Simulation summary

Q: What does HSE06 give for SrTaH7 [P21/m] (at 9 GPa)?
A: The unit-cell parameter a is 3.617 Å, the unit-cell parameter b is 6.505 Å, the c lattice constant is 6.595 Å, the theoretical density is 5.922 g/cm^3, the avg. NN distance r<sub>NN</sub> is 1.839 Å and the shortest Ta–neighbor distance in the first coordination shell is 1.740 Å.

Q: What does HSE06 give for Al<sub>3</sub>B<sub>3</sub>N<sub>3</sub>SbP<sub>2</sub> [P31m, No. 157]?
A: The unit-cell parameter a is 5.583 Å, the c lattice constant is 5.445 Å, the theoretical density is 3.830 g/cm^3, the avg. NN distance r<sub>NN</sub> is 1.794 Å, the shortest B–neighbor distance in the first coordination shell is 1.597 Å and the longest B bond length in the first coordination shell is 1.597 Å.

Q: What does PBEsol give for GdAgOSe [P4/nmm] (+1.5% biaxial strain in the (001) plane)?
A: The unit-cell parameter a is 4.006 Å, the c lattice constant is 9.030 Å, the theoretical density is 8.252 g/cm^3, the avg. NN distance r<sub>NN</sub> is 2.511 Å, the shortest Se–neighbor distance in the first coordination shell is 2.737 Å and the longest Se bond length in the first coordination shell is 2.737 Å.

Task: estimate the PBEsol result for NiCoFeMn [I-4m2, No. 119] (at 3 GPa).
Answer: unit-cell parameter a 3.445 Å, c lattice constant 6.893 Å, theoretical density 9.274 g/cm^3, avg. NN distance r<sub>NN</sub> 2.436 Å, shortest Mn–neighbor distance in the first coordination shell 2.436 Å and longest Mn bond length in the first coordination shell 2.436 Å

Q: What does r2SCAN+rVV10 give for Ge<sub>2</sub>Bi<sub>2</sub>S<sub>5</sub> [P-3m1, No. 164] (-1.2% (0001) biaxial strain)?
A: The unit-cell parameter a is 3.877 Å, the c lattice constant is 15.81 Å, the theoretical density is 5.838 g/cm^3, the avg. NN distance r<sub>NN</sub> is 2.699 Å, the shortest Ge–neighbor distance in the first coordination shell is 2.697 Å and the longest Ge bond length in the first coordination shell is 2.712 Å.

Q: What does PBEsol give for Co<sub>2</sub>N [Pnnm, No. 58]?
A: The unit-cell parameter a is 4.224 Å, the unit-cell parameter b is 4.484 Å, the c lattice constant is 2.792 Å, the theoretical density is 8.284 g/cm^3 and the avg. NN distance r<sub>NN</sub> is 1.848 Å.
Experimentally, it has a = 4.344, b = 4.606, c = 2.853 Å (diffraction, on the paper's own axes) and a density of 7.66 g/cm³ (X-ray density).

Q: What does PBEsol give for CoPd<sub>2</sub>Mn [I4/mmm, No. 139]?
A: The unit-cell parameter a is 3.799 Å, the c lattice constant is 7.388 Å, the theoretical density is 10.18 g/cm^3 and the avg. NN distance r<sub>NN</sub> is 2.649 Å.

Task: estimate the r2SCAN result for BiHfCa<sub>2</sub>O<sub>6</sub> [R3, No. 146].
Answer: unit-cell parameter a 5.743 Å, c lattice constant 14.69 Å, theoretical density 6.690 g/cm^3, avg. NN distance r<sub>NN</sub> 2.142 Å, shortest Ca–neighbor distance in the first coordination shell 2.319 Å and longest Ca bond length in the first coordination shell 2.471 Å